HfRuP [No. 189] by DFT-r2SCAN → heat of formation -1.14 eV atom⁻¹
La2CdSe4 [No. 122] by r2SCAN+rVV10 → heat of formation -1.82 eV atom⁻¹
K2Au2ZrTe4 [No. 5] by r2SCAN+rVV10 → heat of formation -0.68 eV atom⁻¹
NbRh [No. 123] by DFT-r2SCAN → heat of formation -0.45 eV atom⁻¹
CsGdO2 [No. 160] by DFT-r2SCAN → heat of formation -2.78 eV atom⁻¹
CsBa4Pt4Au [No. 8] by DFT-PBE → heat of formation -0.66 eV atom⁻¹
ZrTeSe [No. 216] by r2SCAN+rVV10 → heat of formation -1.28 eV atom⁻¹
Ba2(BH4)P [R3m] by DFT-r2SCAN → heat of formation -0.77 eV atom⁻¹
Ni2RhPt2 [No. 83] by DFT-r2SCAN → heat of formation -0.07 eV atom⁻¹
rutile-type rhodium dioxide by DFT-r2SCAN → heat of formation -0.96 eV atom⁻¹; vs measured: formation enthalpy -244.9 kJ/mol, or -0.8462 eV/atom (powder, 298.15 K, solid-state EMF cell)
Rh5Te [No. 129] by DFT-r2SCAN → heat of formation -0.10 eV atom⁻¹
2H-BaNiO3 [P63/mmc] by DFT-r2SCAN → heat of formation -1.96 eV atom⁻¹
LiLa2Ir3 [No. 166] by DFT-PBE → heat of formation -0.55 eV atom⁻¹
In3Te2Se2 [No. 166] by optB86b-vdW → heat of formation -0.38 eV atom⁻¹
Sm2O2(SO4) [No. 15] by DFT-r2SCAN → heat of formation -2.94 eV atom⁻¹
InTiSBr5 [No. 10] by r2SCAN+rVV10 → heat of formation -1.18 eV atom⁻¹
Zr2AlN [P63/mmc] by DFT-r2SCAN → heat of formation -1.20 eV atom⁻¹
BaAgP7 [No. 11] by r2SCAN+rVV10 → heat of formation -0.34 eV atom⁻¹
La2Be3Si [No. 191] by DFT-r2SCAN → heat of formation -0.18 eV atom⁻¹
Pt3PbH [No. 221] by r2SCAN+rVV10 → heat of formation 0.08 eV atom⁻¹
CaPtCd [No. 62] by DFT-r2SCAN → heat of formation -0.79 eV atom⁻¹
Sr2NiMnO6 [P-3m1] by r2SCAN+U → heat of formation -2.18 eV atom⁻¹
Ca2ThZrSb2 [No. 115] by DFT-r2SCAN → heat of formation -0.85 eV atom⁻¹
Sr6Ni4Ga2O17 [No. 9], no spin by r2SCAN+U → heat of formation -2.08 eV atom⁻¹
Hf12Ti9Mo4Sn15 [No. 162] by DFT (LDA) → heat of formation -0.41 eV atom⁻¹
CaCoSi [No. 129] by DFT-r2SCAN → heat of formation -0.48 eV atom⁻¹
CaInI3 [No. 63] by DFT-HSE06 → heat of formation -1.28 eV atom⁻¹
LuCuIn [P-62m] by DFT-r2SCAN → heat of formation -0.45 eV atom⁻¹
K3CuO2 [No. 139] by r2SCAN+rVV10 → heat of formation -1.18 eV atom⁻¹
HfPdAg [No. 107] by DFT-r2SCAN → heat of formation -0.48 eV atom⁻¹
Ca3Cu2Si2 [No. 12] by DFT-r2SCAN → heat of formation -0.42 eV atom⁻¹
BaInSiH [No. 156] by r2SCAN+rVV10 → heat of formation -0.49 eV atom⁻¹